Computed values

Within GGA-PBEsol, tetragonal ZrHfSi2O8 (I-4m2, No. 119) is found to have a volume per atom of 10.8 Å³ per atom.

tetragonal AuPdZr4 (I422, No. 97) was studied in r²SCAN, where its volume per atom equals 20.6 Å³ per atom.

monoclinic Ge2Bi2TeSe5 (Cm, No. 8) was studied in MACE-MPA-0+D3(BJ) (machine-learned potential), where its volume per atom equals 28.1 Å³ per atom.

CdN2 (P6/mmm) was studied in r²SCAN, where its volume per atom equals 17.7 Å³ per atom.

Ti8CuAgZn2 (I4/mmm) was studied in r²SCAN+D3(BJ), where its volume per atom equals 15.8 Å³ per atom.

trigonal ScLiSe2 (P-3m1, No. 164) was studied in r²SCAN, where its volume per atom equals 20.6 Å³ per atom.

trigonal Bi2RaO6 (P-31m, No. 162) was studied in r²SCAN+D3(BJ), where its volume per atom equals 17.9 Å³ per atom.

trigonal ZrHf3CN3 (P3m1, No. 156) was studied in r²SCAN, where its volume per atom equals 12.0 Å³ per atom.

Within MACE-MPA-0 (machine-learned potential), Hf3TaC (Pm-3m) is found to have a volume per atom of 18.0 Å³ per atom.

rhombohedral ordered Mg0.4Cd0.6S (R3m, No. 160) (at 0.5 GPa) was studied in r²SCAN, where its volume per atom equals 24.1 Å³ per atom.

Within rMS-RPBEl, orthorhombic Zn3Ru2CuTi6 (Cmmm, No. 65) is found to have a volume per atom of 15.0 Å³ per atom.

Within r²SCAN, rhombohedral Al2Ga5SbAs6 (R3m, No. 160) (ε_[11-20] = +3%, uniaxial) is found to have a volume per atom of 24.0 Å³ per atom.

Within GGA-PBEsol, Ru3ZrSi2 (P-3m1) is found to have a volume per atom of 13.8 Å³ per atom.

tetragonal NaKSe (P4/nmm, No. 129) was studied in DFT-LDA, where its volume per atom equals 26.5 Å³ per atom. Measurements on NaKSe (Pnma) find a volume of 28.00 Å³/atom (diffraction).

Within DFT-LDA, C15 TaV2 (Fd-3m) is found to have a volume per atom of 14.3 Å³ per atom. When it is measured, the volume is 15.29 Å³/atom (diffraction).

wurtzite CdSe ((10-10) biaxial strain, ε = -1%) was studied in DFT-LDA, where its volume per atom equals 27.3 Å³ per atom. When unstrained CdSe (P63mc) is measured, the volume is 28.05 Å³/atom (diffraction).